CaCuP [P6_3/mmc], uniaxially strained by +3% along [0001]
functional: r2SCAN meta-GGA
lattice constant a: 3.993 Å
lattice constant c: 8.129 Å
density: 3.982 g/cm³
mean distance to the nearest neighbour: 2.561 Å
shortest distance from Ca to its first shell of neighbours: 3.073 Å
longest distance from Ca to its first shell of neighbours: 3.073 Å
observed: unstrained CaCuP (P63/mmc): a = 4.055 Å (X-ray diffraction)

WMoSe2Te2 [P3m1]
functional: rev-vdW-DF2
volume: 22.8 Å³/atom

Mo3S4Se2, sheet, -1% biaxial strain in its plane
functional: DFT-LDA
remark: doubtful
electron affinity: 4.42 eV

WC-type VN
functional: DFT (PBEsol)
mean Fermi velocity: 2.532 10⁵ m/s

ordered MoS0.5Te1.5 [Imm2], (010) in-plane biaxial strain of -0.5%
functional: r²SCAN+rVV10
calculated band gap: 0.75 eV

PdPt2Ni [Pmmm], uniaxially strained by -2.4% along [010]
functional: DFT (PBE)
lattice constant a: 2.765 Å
lattice constant b: 3.716 Å
lattice constant c: 5.611 Å
density: 15.99 g/cm³
mean distance to the nearest neighbour: 2.686 Å
shortest distance from Pd to its first shell of neighbours: 2.745 Å

SnZr5N8 [R-3m]
functional: DFT (PBE)
energy of formation: -1.19 eV/atom

GeZr3O8 [P-4m2]
functional: DFT (PBEsol)
density: 6.031 g/cm³
mean distance to the nearest neighbour: 2.013 Å
lattice constant a: 3.522 Å
lattice constant c: 10.53 Å
mean distance from the Ge site to its 4 nearest neighbours: 1.969 Å

NiAg2Cu4 [I4mm]
functional: DFT (PBEsol)
volume: 12.7 Å³/atom

SnO [Pmn2_1]
functional: rev-vdW-DF2
energy relative to the Cmc21 structure: -39.35 meV/atom

HfO2 [P42/nmc]
functional: DFT (PBE)
lattice constant a: 3.589 Å
lattice constant c: 5.229 Å
density: 10.38 g/cm³
mean distance to the nearest neighbour: 2.064 Å
shortest distance from Hf to its first shell of neighbours: 2.064 Å
longest distance from Hf to its first shell of neighbours: 2.064 Å
observed: HfO2 (phase not stated): density = 10.2 g/cm³

InAlO3 [R32], (10-10) in-plane biaxial strain of -1.2%
functional: MACE-MPA-0+D3(BJ) (machine-learned potential)
volume: 10.5 Å³/atom

Ta4WVC6 [P3m1], -3.6% biaxial strain in the (0001) plane
functional: DFT (PBE)
calculated band gap: 0.00 eV

GeSb2Te4, nanosheet, +2% uniaxial strain along the shortest lattice vector
functional: HSE06@PBE
ionization energy: 5.17 eV

MgHgBi [F-43m]
functional: DFT (PBEsol)
density of states within about 0.2 eV of the Fermi level: 0.596 states/eV per atom

PtZrTaNbS8 [P2/m]
functional: r²SCAN+rVV10
remark: doubtful: it includes the strain energy of another functional's geometry
energy of formation: -1.13 eV/atom

wurtzite ZnS [P6_3mc], initial structure: wurtzite
functional: r2SCAN meta-GGA
volume: 19.6 Å³/atom
observed: volume = 19.81 Å³/atom (diffraction)

CdSMoO6, nanosheet
functional: r2SCAN meta-GGA
mean distance to the nearest neighbour: 1.743 Å
height between the outermost atoms: 7.718 Å
lattice constant a: 5.198 Å
mean distance from the S site to its 4 nearest neighbours: 1.808 Å

CoNiGeSi [P2_1/m], (001) in-plane biaxial strain of -3%
functional: SevenNet-0 (machine-learned potential)
energy relative to the unstrained cell: 10.95 meV/atom
mean in-plane stress, positive in tension: -4.387 GPa

Ba2Hf2SiCl5 [Immm]
functional: PET-OMAD-S (machine-learned potential)
volume: 25.3 Å³/atom

TiMoC [P3m1], uniaxially strained by +0.5% along [0001]
functional: MACE-MPA-0 (machine-learned potential)
energy relative to the unstrained cell: 0.356 meV/atom
uniaxial stress, positive in tension: 1.865 GPa

Mn4Al13P4 [F-43m]
functional: DFT (PBE)
largest spin moment on one atom: 1.190 μB

Hf7V [P-6m2], (0001) in-plane biaxial strain of +2%
functional: DFT (PBEsol)
remark: doubtful
volume: 21.2 Å³/atom

BiVSe4 [P3m1]
functional: r²SCAN+rVV10
calculated band gap: 0.00 eV

Cd2Zn3S3Se2 [R3m]
functional: MACE-MPA-0+D3(BJ) (machine-learned potential)
bulk modulus: 61 GPa

PbZnS2 [P-4m2]
functional: BLYP
remark: doubtful
hole mass (harmonic mean over directions): 0.675 m_e

3R-WS2 [R3m], (10-10) in-plane biaxial strain of -1%
functional: optB88-vdW
lowest optical phonon at the zone centre (negative if imaginary): 290.2 cm⁻¹

Pb4Sn2Bi2O13 [Imm2]
functional: DFT (PBE)
volume: 15.6 Å³/atom

KMnH3 [Pm-3m], ferromagnetic (111) planes stacked antiferromagnetically
functional: DFT (PBEsol)
largest spin moment on one atom: 3.479 μB
energy relative to the ferromagnetic start: 24.02 meV per Mn atom

TlPbI2Br [P4/mmm], at p = 3 GPa
functional: PBE0@PBE
calculated smallest direct gap: 1.797 eV

Fe6CoPt [Amm2]
functional: PET-OMat-S (machine-learned potential)
energy of formation: -0.05 eV/atom

LaGe3 [Pm-3m]
functional: DFT (PBEsol)
density of states within about 0.2 eV of the Fermi level: 0.584 states/eV per atom
shear modulus (Hill average): 45.99 GPa
Young's modulus (Hill average): 115.3 GPa
elastic constant C11: 125.9 GPa
elastic constant C12: 54.19 GPa
elastic constant C44: 54.31 GPa